Simulation summary

CsCl-type PdIn / r2SCAN+rVV10 / enthalpy of formation: -0.6 eV/atom [measured: formation enthalpy -122.8 kJ/mol (powder, 320 K, liquid-tin solution calorimetry)]
BaCaN<sub>4</sub> [No. 12] / LDA / enthalpy of formation: -0.8 eV/atom
Mg3In3As3Se2S [Pmm2] / HSE06 / enthalpy of formation: -0.9 eV/atom
PbBi6O12 [P-1] / r2SCAN / enthalpy of formation: -1.2 eV/atom
Ca2NiPdO6 [C2/m] / r2SCAN / enthalpy of formation: -1.8 eV/atom
gallium niobate [No. 109] / PBEsol / enthalpy of formation: -2.3 eV/atom
Cu3Be [P4/mmm] / r2SCAN / enthalpy of formation: 0.0 eV/atom
Ag<sub>3</sub>SnGe<sub>3</sub>SiP<sub>6</sub> [No. 8] / r2SCAN+rVV10 / enthalpy of formation: -0.1 eV/atom